Within r²SCAN, orthorhombic La$_2$InSi$_2$ [Pbam] is found to have a B$_0$ of 64 GPa.

langasite Ba$_3$Fe$_3$TaSi$_2$O$_{14}$ was studied in r2SCAN+U, where its B$_0$ equals 93 GPa.

Within r2SCAN+U, CuFe2V3O12 [P-1] is found to have a B$_0$ of 78 GPa.

Heusler Co2MnSb [Fm-3m] was studied in r²SCAN, where its B$_0$ equals 182 GPa.

Within r²SCAN, orthorhombic YThIr$_2$ [Amm2] is found to have a B$_0$ of 132 GPa.

Within r2SCAN+rVV10, Li3Ag3Sn [P63/m] is found to have a B$_0$ of 54 GPa.

Within r2SCAN+rVV10, monoclinic YCoZn$_{11}$ [C2/m] is found to have a B$_0$ of 103 GPa.

Experimentally, ZrSiTe (P4/nmm) has a bulk modulus of 40.9 GPa (single crystal, high-pressure single-crystal X-ray diffraction). Within r2SCAN+rVV10, tetragonal zirconium silicon telluride [P4/nmm] is found to have a B$_0$ of 53 GPa.

cubic perovskite BaMoO$_3$ [Pm-3m] was studied in GGA-PBEsol, where its B$_0$ equals 198 GPa.

monoclinic TbDyC$_4$ [C2/m] was studied in r²SCAN, where its B$_0$ equals 124 GPa.

pyrochlore Lu$_2$V$_2$O$_7$ was studied in r2SCAN+U, where its B$_0$ equals 219 GPa.

orthorhombic SrPd$_5$Sb$_3$ [Cmcm] was studied in r²SCAN, where its B$_0$ equals 100 GPa.

tetragonal Nb$_2$Te [P4/nmm] was studied in r²SCAN, where its B$_0$ equals 55 GPa.

triclinic Li$_4$Ti$_{11}$O$_{24}$ [P1] was studied in r²SCAN, where its B$_0$ equals 137 GPa.

Within r2SCAN+rVV10, monoclinic TeSe$_5$ [C2] is found to have a B$_0$ of 22 GPa.

Within r²SCAN, orthorhombic Hf$_3$Ni$_4$As$_4$ [Immm] is found to have a B$_0$ of 164 GPa.